First-principles data

According to rev-vdW-DF2, the point defect V_Pt⁰ in TiPtS₂Se₂ (Pm) (24-atom simulation cell) has a calculated width of the largest electronic gap close to EF of 0.519 eV and a calculated gap between the highest occupied and lowest unoccupied levels of 0.519 eV.
According to HSE06, wolframite InTaO₄ has a calculated width of the largest electronic gap close to EF of 5.324 eV and a calculated gap between the highest occupied and lowest unoccupied levels of 5.324 eV.
At the HSE06 level, the point defect Nb_Ta (site 1 of 2) in β-BiTaO₄ (substituted fraction x = 1/4) shows a calculated width of the largest electronic gap close to EF of 4.141 eV and a calculated gap between the highest occupied and lowest unoccupied levels of 4.141 eV. As measured, undoped BiTaO4 (P-1) has a band gap of 2.77 eV (powder, UV-visible diffuse reflectance).
According to HISS, the point defect As_C in K₂PtC₆N₆ (P-31m) (substituted fraction x = 1/18) has a calculated width of the largest electronic gap close to EF of 3.049 eV, a calculated gap between the highest occupied and lowest unoccupied levels of 3.049 eV, a net spin magnetization integrated over the cell of 1 μ_B and a maximum local spin moment of 0.651 μ_B.
At the HSE06 level, the point defect C_N (next to 1 In, 3 Sc and 2 Y) in YSc₄InN₆ (Pm) (substituted fraction x = 1/12) shows a calculated width of the largest electronic gap close to EF of 0.988 eV and a calculated gap between the highest occupied and lowest unoccupied levels of 0.000 eV.
At the HSE06 level, the point defect S_O (site 2 of 3) in La₂YLuO₆ (P2₁/c) (4.17% S doping) shows a calculated width of the largest electronic gap close to EF of 5.597 eV and a calculated gap between the highest occupied and lowest unoccupied levels of 5.597 eV.
According to HISS, the point defect Gaᵢ⁰ in NaBaGaF₆ (P312) (27-atom simulation cell) has a calculated width of the largest electronic gap close to EF of 2.728 eV, a calculated gap between the highest occupied and lowest unoccupied levels of 2.203 eV, a net spin magnetization integrated over the cell of 1 μ_B and a maximum local spin moment of 0.146 μ_B.
According to HSE06, the point defect V_O⁰ (site 3 of 8) in HfTiSi₂O₈ (Cm) (36-atom simulation cell) (remark: doubtful) has a calculated width of the largest electronic gap close to EF of 2.041 eV.
According to mBEEF, the point defect Hgᵢ⁰ in CdHg₂S₂Se (C2) (24-atom simulation cell) has a calculated width of the largest electronic gap close to EF of 0.695 eV and a calculated gap between the highest occupied and lowest unoccupied levels of 0.695 eV.
At the DD-r2SCANH level, the point defect Sn_Mg in MgLa₂GeO₆ (R-3) (substituted fraction x = 1/4) (remark: doubtful) shows a calculated width of the largest electronic gap close to EF of 3.385 eV.
At the HSE06 level, the point defect Ru_Si in thortveitite-type Lu₂Si₂O₇ (substituted fraction x = 1/6) shows a calculated width of the largest electronic gap close to EF of 3.156 eV and a calculated gap between the highest occupied and lowest unoccupied levels of 3.156 eV. Experiment gives undoped Lu2Si2O7 (C2/m) an optical gap of 7.15 eV (10 K, exciton peak in synchrotron VUV luminescence excitation).
At the HSE06 level, the point defect Au_Ag in AgAs₂ (P2₁/c) (substituted fraction x = 1/8) shows a calculated width of the largest electronic gap close to EF of 0.842 eV and a calculated gap between the highest occupied and lowest unoccupied levels of 0.842 eV.
According to r2SCAN+rVV10, Cr₂Si₂O₇ (C2/m) (remark: not the ground state) has a calculated width of the largest electronic gap close to EF of 2.186 eV and a calculated gap between the highest occupied and lowest unoccupied levels of 2.186 eV.
At the sX-LDA level, the point defect V_P⁰ (site 6 of 7) in Ga₈P₇As (P3m1) (48-atom simulation cell) (remark: doubtful) shows a calculated width of the largest electronic gap close to EF of 0.320 eV.
According to HSE06, the point defect Si_Ge in NaGaGeS₄ (I-4) (substituted fraction x = 1/4) has a calculated width of the largest electronic gap close to EF of 4.064 eV and a calculated gap between the highest occupied and lowest unoccupied levels of 4.064 eV.
According to HSE06, a neutral Zn-on-Cd antisite (site 3 of 4) in Cd4Zn2Se5Te (P3m1) (36-atom cell) has a calculated width of the largest electronic gap close to EF of 0.915 eV and a calculated gap between the highest occupied and lowest unoccupied levels of 0.915 eV.
According to DD-r2SCANH, the point defect Rh_Zr in pyrochlore La₂Zr₂O₇ (substituted fraction x = 1/8) (remark: doubtful) has a calculated width of the largest electronic gap close to EF of 2.850 eV.
At the DD-RSH-CAM level, S substituting for O (site 1 of 5) in BaV2O6 (C222) (1 in 18) shows a calculated width of the largest electronic gap close to EF of 4.422 eV and a calculated gap between the highest occupied and lowest unoccupied levels of 4.422 eV.
According to HSE06, Zr₂TiGeO₈ (C222) has a calculated width of the largest electronic gap close to EF of 4.497 eV and a calculated gap between the highest occupied and lowest unoccupied levels of 4.497 eV.
At the HSE06 level, In₇AlAs₈ (I-4m2) shows a calculated width of the largest electronic gap close to EF of 0.688 eV and a calculated gap between the highest occupied and lowest unoccupied levels of 0.688 eV.
At the DD-r2SCANH level, CaSnP2O8 (C2/m) shows a calculated width of the largest electronic gap close to EF of 7.766 eV and a calculated gap between the highest occupied and lowest unoccupied levels of 7.766 eV.
According to BLYP, the point defect N_O (4-fold site) in pyroxene NaMnGe₂O₆ (4.17% N doping) (remark: doubtful) has a calculated width of the largest electronic gap close to EF of 0.423 eV.
According to HSE06, GaB₄As₅ (Cm) has a calculated width of the largest electronic gap close to EF of 1.056 eV and a calculated gap between the highest occupied and lowest unoccupied levels of 1.056 eV.
At the HSE06 level, In substituting for Cu in 2H-ScCuO2 (P63/mmc) (1 in 8) shows a calculated width of the largest electronic gap close to EF of 1.627 eV and a calculated gap between the highest occupied and lowest unoccupied levels of 1.627 eV. In the lab, undoped ScCuO2 (phase not stated) shows a band gap of 3.5 eV.
At the HSE06 level, the point defect As_Sb⁰ (site 3 of 3) in InGa₃AsSb₃ (Pmm2) (32-atom simulation cell) shows a calculated width of the largest electronic gap close to EF of 0.263 eV and a calculated gap between the highest occupied and lowest unoccupied levels of 0.263 eV.
According to HSE06, PtN₂ (Pa-3) has a calculated width of the largest electronic gap close to EF of 2.453 eV and a calculated gap between the highest occupied and lowest unoccupied levels of 2.453 eV.
At the r2SCAN+rVV10 level, Sr2ZnTe2F2 (P-4m2) shows a calculated width of the largest electronic gap close to EF of 2.317 eV and a calculated gap between the highest occupied and lowest unoccupied levels of 2.317 eV.
At the HSE06 level, B substituting for Zn (4-fold site) in tetragonal Zn2TiO4 (1 in 8) shows a calculated width of the largest electronic gap close to EF of 2.925 eV, a calculated gap between the highest occupied and lowest unoccupied levels of 0.000 eV, a net spin magnetization integrated over the cell of 1 μ_B and a maximum local spin moment of 0.295 μ_B. As measured, undoped Zn2TiO4 (cubic inverse spinel, Fd-3m) has an optical gap of 3.56 eV (direct Tauc plot, phase assigned within multiphase powder, diffuse reflectance Tauc plot).
According to r2SCAN+D3(BJ), a neutral Zr vacancy (site 1 of 2) in ZrSe2 (P63/mmc) (36-atom cell) has a calculated width of the largest electronic gap close to EF of 0.288 eV and a calculated gap between the highest occupied and lowest unoccupied levels of 0.288 eV. In experiments on undoped ZrSe2 (P-3m1), the band gap is 1.18 eV.
According to HSE06, the point defect Sb_Cd in Cu₂CdSiS₄ (Pmn2₁) (substituted fraction x = 1/4) has a calculated width of the largest electronic gap close to EF of 1.136 eV, a calculated gap between the highest occupied and lowest unoccupied levels of 1.136 eV, a net spin magnetization integrated over the cell of 1 μ_B and a maximum local spin moment of 0.324 μ_B. In experiments on undoped Cu2CdSiS4 (wurtz-stannite, Pmn21), the band gap is 2.45 eV (300 K, indirect).
At the PBE0 level, CaGaI₃ (C2/m) shows a calculated width of the largest electronic gap close to EF of 4.544 eV and a calculated gap between the highest occupied and lowest unoccupied levels of 4.544 eV.
According to RS-DDH, the point defect Hg_Zn in FrZnAs (P6₃/mmc) (substituted fraction x = 1/8) has a calculated width of the largest electronic gap close to EF of 0.394 eV and a calculated gap between the highest occupied and lowest unoccupied levels of 0.394 eV.